Simulation summary

Within r2SCAN, WRe3S4Te4 (R3m) (remark: doubtful) is found to have a density of electronic states g(E) within roughly 0.4 eV on either side of the Fermi level of 0.250 states/eV per atom.
Within PBE, trigonal AlGa₂As₃ (P3m1) is found to have a volume of 23.7 A^3/atom.
Measurements on FeP (Pna21) find a volume of 11.65 Å³/atom (diffraction). Within LDA, hexagonal FeP (P6₃/mmc) is found to have a volume of 11.3 A^3/atom.
Within PET-MAD-S 1.6 (machine-learned potential), tetragonal ordered Ba₀.₅Sr₀.₅F₂ (P4/mmm) (+1% (100) biaxial strain) is found to have a strain energy of 1.430 meV per atom and a mean biaxial stress (tension positive) of 1.208 GPa.
body-centered tetragonal In (at 3 GPa) was studied in PBE, where its basal-plane resistivity scaling figure of merit (ρ0λ) equals 6.688 10⁻¹⁶ Ω m² and its ρλ figure of merit for c-axis transport equals 7.509 10⁻¹⁶ Ω m².
Within r2SCAN, MgCeLuGe2 (Cmmm) is found to have a net magnetic moment μ of 0.16 μ_B/atom.
Within PW91, trigonal GaIn₂PSb₂ (P3m1) is found to have a volume of 31.3 A^3/atom.
monoclinic ordered Ge₀.₁₂₅Si₀.₈₇₅ (Cm) (+3.6% (001) biaxial strain) was studied in PBEsol, where its unit cell dimension a equals 13.29 Å, its lattice constant b equals 4.008 Å, its lattice parameter c equals 6.574 Å, its ρ equals 2.607 g/cm^3, its mean nearest-neighbor separation equals 2.383 Å and its minimum distance from Ge to its nearest neighbors equals 2.421 Å.